First-principles data

crystal, symmetry, system, measured, method, remark, result
hexagonal CoSr3C3N3 (0001), P63/m, film thickness 10.7 Å, -, N12-SX, -, calculated minimum vertical band gap 1.020 eV
monoclinic Al6Cu2NiPt (010), Cm, film thickness 8.3 Å, -, LDA, -, work function 4.72 eV
tetragonal Fe8ReCo7, I4/mmm, two solute atoms near each other, -, r²SCAN+rVV10, -, electronic DOS in a window of about ±0.4 eV centered on the Fermi energy 0.451 states/eV per atom; spin polarisation near the Fermi level -25.64 %; M_tot per cell 73.56 μ_B; highest spin moment of any atom 3.151 μ_B
tetragonal RuU2C2, I4/mmm, "substitutional N impurity at the C site, 1 of 10 replaced", -, PBEsol, -, electronic DOS in a window of about ±0.4 eV centered on the Fermi energy 1.555 states/eV per atom; spin polarisation near the Fermi level 19.81 %; M_tot per cell 3.854 μ_B; highest spin moment of any atom 0.361 μ_B
V2NAs, P63/mmc, -, -, PBEsol+DMFT, -, maximum PM-phase persistent d-shell moment 0.324 μ_B; largest unscreened (instantaneous) d-shell local moment 1.848 μ_B; effective mass enhancement 1.390
tetragonal CoTi4Ge3 (101), I4/mcm, film thickness 11.0 Å, -, PBEsol, -, surface energy σ 1.96 J/m²
tetragonal Fe2GdB2, I4/mmm, -, -, PBEsol, -, formation enthalpy -0.47 eV atom⁻¹
CuY2Te, -, "film with its surfaces parallel to the (010) planes, around 11 Å in thickness, indices relative to the ordered structure's axes", -, WC, -, calculated band gap 0.00 eV
Sr2Pt4GaAl3, P-4m2, "neutral Al vacancy (5-fold site), 30-atom cell, from the pure elements", -, PBEsol, -, formation energy 2.26 eV
Co3CuAl4, P2/m, "(110) surface, 9.2 Å film", -, MACE-MPA-0 (machine-learned potential), -, surface energy σ 1.79 J/m²
TiW4, I4/m, "(101) surface, 8.6 Å film", -, MACE-MPA-0 (machine-learned potential), -, surface energy σ 3.49 J/m²
Sn3Si2, Imma, "neutral Sn-on-Si antisite (site 1 of 2), 30-atom cell, Sn-rich", -, r²SCAN+rVV10, -, formation energy 0.09 eV
GeBi2Te4, I-4m2, -, GeBi2Te4 (R-3m): volume 29.61 Å³/atom (diffraction), vdW-DF3-opt1, -, cell volume per atom 32.9 Å^3/atom
rhombohedral Al4Pt2Co (0001), R-3m, film thickness 13.5 Å, -, r2SCAN, -, calculated band gap 0.00 eV
orthorhombic Al2Cu5ZnCa4, Amm2, -, -, OFR2, doubtful: it includes the strain energy of another functional's geometry, mixing enthalpy with respect to P63/mmc Ca2Zn3Al and P63/mmc Ca2Cu3Al -3.713 meV per atom
orthorhombic Cu3BaO4, Cmmm, "substitutional Ge impurity at the Cu site (site 2 of 2), 1 of 12 replaced", -, r²SCAN+D3(BJ)-ATM, "doubtful: the moment doesn't fit the electron count, so bands are partly filled on this k-mesh", calculated E_LUMO − E_HOMO 0.000 eV
2H-NbSe2, -, "substitutional Hf impurity at the Nb site, 1 of 8 replaced", -, rVV10, "doubtful: the cells may differ in a second way, such as a distortion that only some of them made, so their differences needn't come from the stated change", ΔE_sub -0.60 eV
hexagonal SrAs (11-20), P-6m2, film thickness 14.4 Å, -, PET-OMat-S (machine-learned potential), -, surface energy σ 0.60 J/m²
tetragonal Rh8Ir (001), I4/mmm, film thickness 5.7 Å, -, r²SCAN+D3(BJ)+SOC, doubtful: it includes the strain energy of another functional's geometry, surface energy σ 3.15 J/m²
SrIrBN, P4/nmm, "(100) surface, 5.6 Å film", -, r²SCAN+SOC, doubtful: it includes the strain energy of another functional's geometry, surface energy σ 1.65 J/m²
Ga4AlP4Sb, Cm, "(010) surface, 5.9 Å film", -, HISS+SOC, -, ionisation energy 5.93 eV
orthorhombic Bi2ZnBa2, Cmc21, -, -, HISS, -, calculated band gap 0.50 eV
monoclinic SnGeSe2S, P21, -, -, r²SCAN+rVV10, -, harmonic mean of the directional hole effective masses 0.760 mₑ; mixing enthalpy with respect to P21/c SnGeSe3 and P21/c SnGeS3 5.382 meV per atom
monoclinic Zr8C3N2, C2/m, "substitutional O impurity at the C site (site 2 of 2), 1 of 6 replaced", -, r2SCAN, -, ΔE_sub -2.87 eV
monoclinic VAlGa2Mg2S6Se2, Cm, -, -, r2SCAN, doubtful, harmonic mean of the directional hole effective masses 3.373 mₑ
rhombohedral Ga4NiPd2Ca, R-3m, "substitutional Cu impurity at the Pd site, 1 of 8 replaced", -, r2SCAN, -, lattice parameter a 4.182 Å; unit-cell edge length c 26.77 Å; average distance from the dopant site to its 7 nearest neighbors 2.534 Å; relative variation of the volume per atom -0.655 %
tetragonal SnPd5Y, P4/mmm, "neutral missing Pd atom (12-fold site), supercell of 28 atoms", -, mBEEF, -, electronic DOS in a window of about ±0.4 eV centered on the Fermi energy 0.220 states/eV per atom
IrRuBaAs2, -, "film with its surfaces parallel to the (100) planes, ca. 8 Å thick, outermost ruthenium exchanged for copper", -, LDA, -, work function 3.44 eV
tetragonal In2CuAgTe4 (100), I-42m, film thickness 15.8 Å, -, LDA, -, E_vac − E_CBM 4.99 eV
monoclinic ordered Mn4OsSi0.5Ge0.5, C2/m, -, -, HSE06, -, magnetic moment per atom 2.48 μB/atom
cubic AlWNb6, Pm-3, "neutral Nb-on-W antisite defect, supercell of 32 atoms", -, OFR2, -, electronic DOS in a window of about ±0.4 eV centered on the Fermi energy 0.873 states/eV per atom
monoclinic Ga4Mg2Ca3, C2/m, "neutral interstitial H atom, supercell of 27 atoms", -, PBEsol, -, maximum change in position of a host atom 0.231 Å